First-principles data

Within DD-PBE0, tetragonal Ga4Pb4GeS12 in P-421c, #114 (biaxial ε∥ = +2.4%, (001) plane) is found to have a computed band gap of 3.31 eV. Experiment gives unstrained Ga4Pb4GeS12 (P-421c) a band gap of 2.35 eV (optical spectrum).

monoclinic NbTaO5 in Cm, #8 (shear strain of +4.5% between the [001] and [010] directions) was studied in r²SCAN (remark: doubtful: it relaxed to a cell whose proportions differ from the given one's by over 8%), where its computed band gap equals 3.24 eV.

Within rev-vdW-DF2, rhombohedral ordered GaSe0.5S0.5 in R3m, #160 (biaxial ε∥ = -1%, (0001) plane) is found to have a computed band gap of 1.25 eV.

Within r²SCAN, FeCoPd4Ni5 in Cm (+3% biaxial strain in the (001) plane, other dimensions held) is found to have a computed band gap of 0.00 eV.

SrNiAgSi in R3m was studied in LDA, where its computed band gap equals 0.00 eV.

chalcopyrite CdSiAs2 (external pressure of 1 GPa) was studied in HSE06, where its computed band gap equals 1.58 eV. Experimentally, CdSiAs2 (I-42d) at ambient pressure has a band gap of 1.6 eV.

monoclinic IrGe in C2/m, #12 was studied in r²SCAN, where its computed band gap equals 0.00 eV. Measurements on IrGe (B13, MnP type, Pnma) find a band gap of 0 eV (a metal, no gap).

Within HISS, hexagonal ZnSe in P63mc, #186 is found to have a computed band gap of 2.96 eV. In experiments on ZnSe (sphalerite, F-43m), the band gap is 2.58 eV (at Γ).

tetragonal TlInTe2 in I4/mcm (-3% biaxial strain in the (100) plane) was studied in r²SCAN, where its computed band gap equals 0.94 eV. Experiment gives unstrained TlInTe2 (I4/mcm) a band gap of 0.86 eV (indirect).

Within r2SCAN+SOC, C12H8Br2AuN4 in P-1 is found to have a computed band gap of 0.00 eV.

trigonal In4B2As5Sb in P3m1, #156 was studied in r²SCAN, where its computed band gap equals 0.00 eV.

Within r²SCAN, ZrRu5Si4 in P4/mmm is found to have a computed band gap of 0.00 eV.

Within LDA, orthorhombic Au3Ni3Mn2 in Pmmm, #47 is found to have a computed band gap of 0.00 eV.

tetragonal PdCoTi6 in I4/mmm, #139 was studied in LDA, where its computed band gap equals 0.00 eV.

rhombohedral InPF6 in R-3, #148 was studied in DSH, where its computed band gap equals 7.97 eV.

monoclinic BiBaO3 in C2/m, #12 (external pressure of 12 GPa) was studied in HSE06, where its computed band gap equals 1.01 eV.

Mg2CdO3 in P2/m was studied in r²SCAN, where its computed band gap equals 2.24 eV.

tetragonal CdK2SiS4 in I-42m, #121 (in the Ag2CdSiS4 lattice) was studied in HSE06, where its computed band gap equals 2.97 eV.

Within PBEsol, Tl2TeO2F4 in I4/m is found to have a computed band gap of 2.52 eV.

Within HSE06, MoIrAu in P21/m is found to have a computed band gap of 0.00 eV.

rosiaite-type MnSb2O6 was studied in HSE06, where its computed band gap equals 2.37 eV. In the lab, MnSb2O6 (P321) shows a band gap of 1.78 eV (nanostructure, photoacoustic spectroscopy).

Within MS-B86bl, tetragonal Mn3Si4 in I4/mmm, #139 (antiferromagnetic order between adjacent (110) planes) is found to have a computed band gap of 0.00 eV.

Within r²SCAN, NbS in P-6m2 (+1% biaxial strain in the (10-10) plane) is found to have a computed band gap of 0.00 eV.

Within HISS, orthorhombic YB2C in Pmma, #51 (in the UB2C lattice) is found to have a computed band gap of 0.00 eV.